Simulation summary

We ran DFT (LDA) on hexagonal tungsten carbide (-0.75% biaxial strain in the (11-20) plane) and found that its volume is 10 Å³/atom. Experimentally, unstrained WC (P-6m2) has a volume of 10.38 Å³/atom (diffraction).
We ran SevenNet-0 (machine-learned potential) on BaLaBiZrO6 (R3) (remark: without LO-TO splitting) and found that its highest zone-center phonon is 590 cm-1.
When rhombohedral lutetium sulfide (R$\bar{3}$m) (+2% biaxial strain in the (0001) plane) is calculated with N12-SX, the computed band gap is 3.0 eV. Experimentally, unstrained Lu2S3 (R-3c) has a band gap of 3.2 eV.
When rhombohedral CaNiF$_{6}$ (R$\bar{3}$) is calculated with DFT-PBEsol (remark: doubtful), the electron effective mass is 4.52 m_e.
When Ti2Co4GaAl (P4/mmm) (P4/mmm order with 100% unlike pairs) is calculated with DFT-PBEsol, the magnetic moment is 0.2 μB/atom.
We ran PBEsol+DMFT on orthorhombic MnPt$_{2}$Al (Cmmm) (+3% biaxial strain in the (010) plane) (remark: not the ground state) and found that its largest lasting moment of a d shell in the paramagnet is 3.794 μB and its largest instantaneous moment of a d shell is 3.906 μB.
We ran HISS on tetragonal Ta$_{4}$Au (I4/m) and found that its volume is 18 Å³/atom.
When trigonal CaGe$_{2}$S$_{3}$ (P$\bar{3}$m1) is calculated with DFT-HSE06, the density is 3.689 g/cm³, the mean distance to the nearest neighbour is 2.750 Å, the lattice constant a is 3.906 Å, the lattice constant c is 9.588 Å and the mean distance from the Ge site to its 6 nearest neighbours is 2.739 Å.
We ran DFT-r2SCAN on hexagonal Zr$_{2}$PbP (P6$_{3}$/mmc) and found that its volume is 22 Å³/atom.
When InGa3PNSb2 (Pmm2) (on the lattice of InGa3PNAs2) is calculated with DFT-PBEsol, the computed band gap is 0.0 eV.
When tetragonal Ag$_{3}$In (I4/mmm) (-1.6% uniaxial strain along [001]) is calculated with BLYP, the density of states within about 0.2 eV of the Fermi level is 0.314 states/eV per atom, the mean Fermi velocity is 12.08 10⁵ m/s, the energy relative to the unstrained cell is 0.486 meV/atom and the uniaxial stress, positive in tension is -0.360 GPa.
When monoclinic C$_{2}$N$_{4}$O$_{4}$S$_{3}$ (C2/c) is calculated with DD-r2SCANH, the computed smallest direct gap is 3.780 eV.
We ran DFT-r2SCAN on rhombohedral AlGa$_{4}$NP$_{4}$ (R3m) and found that its formation energy is -0.5 eV/atom.
When tetragonal CoNi$_{5}$ (P4/mmm) (+0.5% biaxial strain in the (001) plane) is calculated with DFT-HSE06, the magnetic moment is 1.0 μB/atom.
We ran DFT-r2SCAN on rhombohedral PuCo$_{3}$ (R$\bar{3}$m) and found that its magnetic moment is 2.0 μB/atom.
When beta-acetonitrile (C$_{2}$H$_{3}$N) is calculated with HSE06+D3, the computed smallest direct gap is 8.418 eV.